DFT results

When orthorhombic Ta3Hf4ZrSi8 (Pmm2) is calculated with r2SCAN+D3(BJ), the average volume per atom is 16.8 Å³/atom.
We ran DFT-LDA on BSbO4 (I41/amd) and found that its average volume per atom is 8.9 Å³/atom.
When rhombohedral In5Al2P4As3 (R3m) is calculated with PET-OMat-S (machine-learned potential), the average volume per atom is 26.0 Å³/atom.
We ran r²SCAN on SnGe (P3m1) and found that its average volume per atom is 23.7 Å³/atom.
We ran GGA-PBEsol on monoclinic ordered Si0.5Ge0.125Sn0.375 (P2) (+1% uniaxial strain along [010]) and found that its average volume per atom is 25.4 Å³/atom.
When LaPd2Sb2 (P4/nmm) (-1% biaxial strain in the (100) plane) is calculated with MACE-MPA-0 (machine-learned potential), the average volume per atom is 23.1 Å³/atom.
When SrAsFeCrO6 (R3) is calculated with PET-OMat-S (machine-learned potential), the average volume per atom is 12.5 Å³/atom.
We ran PET-OMat-S (machine-learned potential) on rutile vanadium dioxide (P42/mnm) (remark: doubtful: it relaxed to a cell whose proportions differ from the given one's by over 8%) and found that its average volume per atom is 10.3 Å³/atom. Experiment gives it a volume of 9.77 Å³/atom (diffraction).
When half-Heusler MnCoSb (F-43m) is calculated with r²SCAN (remark: doubtful), the average volume per atom is 16.7 Å³/atom.
When orthorhombic SrPtIn2 (Cmcm) is calculated with GGA-PBE, the average volume per atom is 25.2 Å³/atom.
When ZrGe2SiO8 (C2) (+1.5% biaxial strain in the (001) plane) is calculated with SevenNet-l3i5 (machine-learned potential), the average volume per atom is 19.3 Å³/atom.
When monoclinic ScInGaN3 (C2/c) is calculated with PET-OMat-S (machine-learned potential), the average volume per atom is 11.5 Å³/atom.
When tetragonal HfNbTi2O8 (P422) (-0.8% biaxial strain in the (100) plane) is calculated with SevenNet-0 (machine-learned potential) (remark: doubtful: the cells may differ in a second way, such as a distortion that only some of them made, so their differences needn't come from the stated change), the average volume per atom is 10.5 Å³/atom.
When cubic Ag3Zn (Pm-3m) is calculated with GGA-PBE, the average volume per atom is 17.1 Å³/atom.
We ran PET-OMAD-S (machine-learned potential) on cubic Lu3ZrSe4 (Pm-3m) and found that its average volume per atom is 21.2 Å³/atom.
When hexagonal Mg2ZnO3 (P63mc) is calculated with rigid-ion Morse (force field), the average volume per atom is 11.9 Å³/atom.
We ran PBE+D3(BJ) on rhombohedral PbSnAs2 (R3m) (at 2 GPa) and found that its average volume per atom is 31.2 Å³/atom.
We ran GGA-PBEsol on orthorhombic AgFeF4 (Cmmm) (-1.5% uniaxial strain along [100]) and found that its average volume per atom is 14.0 Å³/atom.
We ran GFN1-xTB (tight binding) on rhombohedral Ti8C5 (R-3m) (-1.5% uniaxial strain along [0001]) and found that its average volume per atom is 11.8 Å³/atom.
We ran SevenNet-l3i5 (machine-learned potential) on cubic K2AgSbBr6 (Fm-3m) (at 2 GPa) and found that its average volume per atom is 33.1 Å³/atom.
We ran r²SCAN on ThO2 (Pnma) and found that its average volume per atom is 13.7 Å³/atom. Experiment gives ThO2 (Fm-3m) a volume of 14.63 Å³/atom (diffraction).
When trigonal AuCu5I6 (P3m1) (+1% biaxial strain in the (11-20) plane) is calculated with MACE-MPA-0 (machine-learned potential), the average volume per atom is 29.4 Å³/atom.
When orthorhombic elemental silver (Cmcm) is calculated with GFN1-xTB (tight binding), the average volume per atom is 19.7 Å³/atom. In the lab, Ag (Fm-3m) shows a volume of 17.06 Å³/atom (diffraction).
We ran PBEsol+U on cubic K2ZnZrO4 (F-43m) (at 1.5 GPa) and found that its average volume per atom is 20.3 Å³/atom.
We ran PET-OMat-S (machine-learned potential) on orthorhombic ordered BaZr0.5Ti0.5Se3 (Pmm2) (at 6 GPa) and found that its average volume per atom is 25.6 Å³/atom.
We ran rigid-ion Morse (force field) on cubic TiGeO4 (F-43m) (at 4.5 GPa) and found that its average volume per atom is 21.2 Å³/atom.
When orthorhombic calcium fluoride (Pnnm) is calculated with r2SCAN+D4, the average volume per atom is 15.7 Å³/atom. In experiments on CaF2 (Fm-3m), the volume is 13.50 Å³/atom (100 K, diffraction).
We ran rigid-ion Morse (force field) on Sn2SiGeO8 (Pmmm) (-0.5% biaxial strain in the (001) plane) and found that its average volume per atom is 10.3 Å³/atom.
When triclinic ordered Si0.5Ge1.5N2O (P1) (+0.8% uniaxial strain along [010]) is calculated with MACE-MPA-0+D3(BJ) (machine-learned potential), the average volume per atom is 13.4 Å³/atom.
We ran PET-OMat-S (machine-learned potential) on trigonal HfMoN2 (P-3m1) (+1% biaxial strain in the (0001) plane) and found that its average volume per atom is 11.2 Å³/atom.
We ran MACE-MPA-0+D3(BJ) (machine-learned potential) on rhombohedral AlBiO3 (R-3) (+2.4% biaxial strain in the (0001) plane) and found that its average volume per atom is 13.8 Å³/atom.
When monoclinic ordered PbS0.5Se0.25Te0.25 (C2/m) is calculated with r²SCAN, the average volume per atom is 29.2 Å³/atom.